Computed values

Formula  Symmetry  System  Method  Remark  Calculated band gap [eV]  experiment
CO₆SiTi  P2  -  HSE06 hybrid DFT  -  5.44  -
Br₂I₂InLi  P2/m  atomically thin sheet, thickness of 2 layers  HSE06@PBE  doubtful: the step to a band edge, which was taken from another method's bands, may not hold here  2.31  -
GaAlN2  P3m1  -  GW (G0W0@PBE)  -  4.30  -
ordered PbS₀.₅Se₀.₅  R3̄m  -  WC  doubtful: the gap is so narrow that the bands may be crossed or inverted  0.12  PbS0.5Se0.5 (alloy, Fm-3m): band gap = 0.33 eV (300 K)